Computed values

We ran hybrid DFT (HSE06) on TaCu$_2$RbTe$_4$ in Ama2, orthorhombic and found that its computed band gap is 1.78 eV.
We ran hybrid DFT (HSE06) on Hf$_2$LuCsO$_6$ in P$\bar{1}$, triclinic and found that its computed band gap is 6.30 eV.
When In$_3$Pt$_2$ in P6$_3$/mmc, hexagonal is calculated with DFT (r2SCAN), the computed band gap is 0.00 eV.
We ran hybrid DFT (HSE06) on stannite SnCdCu$_2$Te$_4$ and found that its computed band gap is 0.71 eV.
We ran hybrid DFT (HSE06) on chalcopyrite zinc tin nitride in I$\bar{4}$2d, tetragonal and found that its computed band gap is 1.17 eV.
We ran r2SCAN0 on cubic perovskite cesium strontium fluoride and found that its computed band gap is 9.67 eV.
We ran r2SCAN+U on Li2TiSiO5 in P-1 and found that its computed band gap is 4.10 eV.
We ran r2SCANh on Be$_3$CuS$_4$ in P$\bar{4}$m2, tetragonal and found that its computed band gap is 0.00 eV.
We ran rev-vdW-DF2 on Au$_4$P$_2$S$_6$ in P$\bar{1}$, triclinic and found that its computed band gap is 0.81 eV.
When AuTlBr$_2$Cl$_2$ in C2/c, monoclinic is calculated with hybrid DFT (HSE06), the computed band gap is 2.38 eV.
When potassium cyanide in P4mm, tetragonal is calculated with DFT (r2SCAN), the computed band gap is 4.66 eV.
We ran DFT (r2SCAN) on GaNa$_2$BO$_4$ in I$\bar{4}$, tetragonal and found that its computed band gap is 4.58 eV.
When CuSr$_2$SbO$_6$ in P$\bar{1}$, triclinic is calculated with DFT (r2SCAN), the computed band gap is 0.54 eV.
When SnMn$_3$Rb$_2$As$_4$ in C222, orthorhombic is calculated with hybrid DFT (HSE06), the computed band gap is 0.74 eV.
We ran DFT (PBE) on Hf3Si2 in P4/mbm and found that its computed band gap is 0.00 eV.
When CeLi$_2$Se$_2$S in Cmmm, orthorhombic is calculated with hybrid DFT (HSE06), the computed band gap is 1.53 eV.
When BaIBr in Pnma is calculated with an optimally tuned hybrid with spin-orbit coupling, the computed band gap is 5.41 eV. In the lab, it shows an optical gap of 5.35 eV (exciton peak in VUV luminescence excitation spectrum).
We ran hybrid DFT (HSE06) on PdScAs in F$\bar{4}$3m, cubic and found that its computed band gap is 0.77 eV.
When MgAu4Sn5 in C2/m is calculated with DFT (r2SCAN), the computed band gap is 0.00 eV.
When Cr$_2$O$_7$I in P1, triclinic is calculated with r2SCAN+rVV10, the computed band gap is 1.22 eV.
We ran r2SCAN+rVV10 on Bi$_2$CaTe$_4$ in R$\bar{3}$m, rhombohedral and found that its computed band gap is 0.77 eV.
When Ni$_4$CeB in P6/mmm, hexagonal is calculated with DFT (PBE), the computed band gap is 0.00 eV.
We ran hybrid DFT (HSE06) on Al$_3$AgAs$_2$Te$_2$ in P$\bar{4}$m2, tetragonal and found that its computed band gap is 1.56 eV.
We ran hybrid DFT (HSE06) on AlSbBr$_6$ in Cm, monoclinic and found that its computed band gap is 3.10 eV.
When VCsBr$_3$ in P6$_3$/mmc, hexagonal is calculated with DFT (r2SCAN), the computed band gap is 2.46 eV.
We ran DD-RSH-CAM with spin-orbit coupling on PbCa$_2$Cl$_6$ in P$\bar{6}$2m, hexagonal and found that its computed band gap is 5.28 eV.
When Be$_2$CaSe$_3$ in Cmc2$_1$, orthorhombic is calculated with hybrid DFT (HSE06), the computed band gap is 3.30 eV.
We ran hybrid DFT (HSE06) on zircon-type PaSiO$_4$ and found that its computed band gap is 2.38 eV.
When GaLaOSe$_2$ in Pca2$_1$, orthorhombic is calculated with DFT (r2SCAN), the computed band gap is 2.07 eV.
We ran GW (G₀W₀@r2SCAN) on CuRbC$_2$ in P4/mmm, tetragonal (start: r²SCAN) and found that its computed band gap is 3.27 eV.
We ran DFT (PBE) on Cs3TiCl4F2 in I4/mmm and found that its computed band gap is 0.95 eV.
We ran r2SCANh on ordered MgHf$_{0.5}$Ti$_{0.5}$O$_3$ in R3, rhombohedral and found that its computed band gap is 5.25 eV.